crystal & symmetry & case & theory & result & lab value \\
\hline
Ga4NPAs2 & Amm2 & ordering with Imm2 symmetry, 50% of pairs unlike & PET-OMat-S (machine-learned potential) & enthalpy of formation -0.21 eV per atom & - \\
AuAg3 intermetallic & Pmmn & - & LAK & electronic density of states near the Fermi level (within about 0.2 eV) 0.225 states/eV per atom & - \\
rocksalt ZrN & - & -1.5% (001) biaxial strain & PET-MAD-S 1.6 (machine-learned potential) & cell volume per atom 11.9 A^3/atom & unstrained ZrN (Fm-3m): volume 11.99 Å³/atom (diffraction) \\
marcasite-type OsP2 & - & - & PET-MAD-S 1.6 (machine-learned potential) & frequency of the lowest Γ-point optical mode (negative values denote imaginary frequencies) 142.6 1/cm & - \\
scandium calcium titanium oxide (Sc2CaTiO6) & R3 & - & DFT-HSE06 & computed VBM–CBM gap 5.06 eV & - \\
Fe3Ni5 intermetallic & Pmm2 & +0.5% (001) biaxial strain & MEAM (force field) & E(ε) − E(0) 0.515 meV/atom; average of the two in-plane principal stresses (tension taken as positive) 1.449 GPa & - \\
Ge3Si3N8 & C2 & -3% biaxial strain parallel to (100), zero out-of-plane strain & HSE06@PBE & computed Eg^dir 5.085 eV & - \\
SnSi2O6 & C222 & +1.6% (001) biaxial strain & DFT-PBEsol & cell volume per atom 16.4 A^3/atom & - \\
indium gallium scandium nitride (In2Ga3ScN6) & P3m1 & - & RPBE & average electron effective mass 0.16 m0 & - \\
vanadium titanium oxide (VTiO4) & Cmmm & lattice fixed to that of ZrTiO4 & DFT-PBEsol & electronic density of states near the Fermi level (within about 0.2 eV) 0.651 states/eV per atom; DOS spin polarization near EF 100 %; largest atomic spin magnetic moment 1.046 μB & - \\
CsSr2AsCl2 & P-6m2 & - & DFT-r2SCAN & hole eff. mass (directional harmonic avg.) 0.898 m0 & - \\
NbReS4 & - & sheet, +2.4% biaxial strain in its plane & HSE06@PBE & ionisation energy 5.83 eV & - \\
Ta3WS8 & Imm2 & - & r²SCAN+rVV10 & computed VBM–CBM gap 0.00 eV & - \\
Ga3AlN3P & P3m1 & under +6.75% shear between [0001] and [1-100] & DFT (LDA) & computed VBM–CBM gap 0.00 eV & - \\
gallium selenide (GaSe) & P-6m2 & - & HSE06@PBE & computed Eg^dir 1.522 eV & smallest direct gap 2.03 eV (ε, single crystal, 300 K, from excitonic lineshape fit to absorption edge, E perpendicular to c, optical absorption) \\
beta-SbO2 & C2/c & +0.8% uniaxial strain along [001] & DFT-PBEsol & cell parameter a 12.04 Å; b-axis length 4.860 Å; lattice constant c 5.439 Å; mass density 6.632 g/cm³; mean nearest-neighbor separation 2.008 Å; shortest Sb–neighbor distance in the first coordination shell 1.990 Å & SbO2 (C2/c): a = 12.057, b = 4.835, c = 5.384 Å (single crystal, single-crystal X-ray diffraction, on the paper's own axes); unstrained SbO2 (phase not stated): density 6.64 g/cm³ (artificial, from specific gravity) \\
InGa2AlO6 & R3 & - & SCAN & average electron effective mass 0.26 m0 & - \\
cobalt arsenide (CoAs2) & Pa-3 & - & DFT-r2SCAN & computed VBM–CBM gap 0.00 eV & CoAs2 (P21/c): band gap 0.35 eV (thermal gap, approximate) \\
Si4C3Ge & P3m1 & at 3 GPa & rev-vdW-DF2 & cell parameter a 3.024 Å; lattice constant c 12.98 Å; mass density 3.569 g/cm³; mean nearest-neighbor separation 1.945 Å; shortest Si–neighbor distance in the first coordination shell 1.861 Å; distance from silicon to the furthest atom in its first coordination sphere 1.894 Å & - \\
Fe5Co6Pt2Ni intermetallic & P4mm & - & PET-OMat-S (machine-learned potential) & cell volume per atom 12.0 A^3/atom & - \\
InBSb2 & R3m & - & RPBE+D3 & enthalpy of formation 0.41 eV per atom & - \\
vanadium manganese phosphide (VMnP) & P4/nmm & +2% (110) biaxial strain & DFT-PBE & electronic density of states near the Fermi level (within about 0.2 eV) 0.801 states/eV per atom; DOS spin polarization near EF -27.47 %; largest atomic spin magnetic moment 1.596 μB; E(ε) − E(0) 13.37 meV/atom; average of the two in-plane principal stresses (tension taken as positive) 8.467 GPa & - \\
VSeTe & R3m & - & DFT-PBE & net magnetic moment μ 0.25 Bohr magnetons per atom & - \\
Ga2AlN3 & Immm & +1% uniaxial strain along [001] & optB88-vdW & computed VBM–CBM gap 1.16 eV & Ga2AlN3 (alloy, P63mc): band gap 4.09 eV (film, photoluminescence peak) \\